Simulation summary

According to PBE, tetragonal BaPbSr2Hf4O12 [I4/mmm] (+1% equibiaxial strain in (001)) has a volume of 14.6 A^3/atom.
According to PET-MAD-S 1.6 (machine-learned potential), cubic perovskite CsHgF3 [Pm-3m] (+1% equibiaxial strain in (001)) has a volume of 19.5 A^3/atom. When unstrained CsHgF3 (Pm-3m) is measured, the volume is 19.09 Å³/atom (diffraction).